Simulation summary

orthorhombic ordered Ta₀.₅Nb₀.₅N (space group Pmm2, orthorhombic), neutral Nb-on-Ta antisite (site 1 of 2), pure-element reservoirs, 24-atom supercell
functional: PET-OMAD-S (machine-learned potential)
defect formation energy: 0.02 eV

rhombohedral NiFe (space group R3̄m, rhombohedral), (112̄0) face, 4.9 Å slab
functional: GGA-PBE
remark: doubtful: it includes the strain energy of another functional's geometry
surface energy: 2.61 J/m²

GeSi9 (space group I-4m2), Ga substituting for Si (site 4 of 5), 5.56% Ga
functional: GGA-PBEsol
calculated widest gap near the Fermi level: 0.255 eV
calculated gap between filled and empty levels: 0.000 eV

monoclinic Pb₃Cd₂Se₅ (space group C2/m, monoclinic)
functional: r²SCAN
lattice constant a: 13.20 Å
lattice constant b: 6.065 Å
lattice constant c: 9.377 Å
density: 7.653 g/cm³
mean distance to the nearest neighbour: 2.863 Å
β of the conventional cell: 134.1 °

VCrAs2 (space group Pmc21)
functional: LDA
volume: 13.8 Å³ per atom

zinc blende cadmium(II) telluride (space group F4̄3m, cubic), (110) face, 6.9 Å slab
functional: PET-MAD-S 1.6 (machine-learned potential)
surface energy: 0.32 J/m²

orthorhombic ordered Sn₀.₀₆₂₅Ge₀.₀₆₂₅Si₀.₈₇₅ (space group Amm2, orthorhombic)
functional: GGA-PBEsol
volume: 21.0 Å³ per atom

V3CrO8 (space group Cmmm), Ta substituting for V (site 2 of 2), 1 in 6
functional: r²SCAN
remark: doubtful: it includes the strain energy of another functional's geometry
substitution energy: -2.09 eV

trigonal Hf₂TiNb₃N₆ (space group P3m1, trigonal), O incorporated on the N sublattice (site 6 of 6), dopant: O, 16.7%
functional: AM05
density of states within about 0.4 eV of the Fermi level: 0.354 states/eV per atom

trigonal barium zirconium trisulfide (space group P3m1, trigonal), (112̄0) face, 4.5 Å slab
functional: HSE06@PBE
calculated band gap: 3.82 eV
experiment: bulk BaZrS3 (distorted perovskite, Pnma): band gap = 1.81 eV (ceramic, 300 K, photoluminescence)

LaY2AlO6 (space group R3), N substituting for O (next to 1 Al, 1 La and 2 Y), 8.33% N
functional: PBE0@PBE
calculated gap between filled and empty levels: 2.992 eV
net spin moment of the cell: 1 μB
largest spin moment on one atom: 0.254 μB

tetragonal MnFeNi₂ (space group I4̄m2, tetragonal), (100) face, 3.6 Å slab
functional: GGA-PBE
net moment: 2.11 μB per atom

orthorhombic zinc difluoride (space group Pbcn, orthorhombic), neutral Zn vacancy, simulation box of 24 atoms
functional: r²SCAN
net spin moment of the cell: 2 μB
largest spin moment on one atom: 0.144 μB

Al2Cu (space group C2/m), (100) surface, 11.9 Å film
functional: GGA-PBEsol
mean distance to the nearest neighbour: 2.552 Å
distance between the film's outermost nuclei: 10.68 Å
shortest distance between two atoms: 2.442 Å

YOI (space group P4/nmm), sheet, 1 layer
functional: PBE+D3(BJ)
ionization potential: 6.24 eV

Ga2PN (space group P3m1)
functional: GGA-PBEsol
remark: doubtful: it includes the strain energy of another functional's geometry
energy of mixing from GaN and GaP in the P63mc structure: 269.7 meV/atom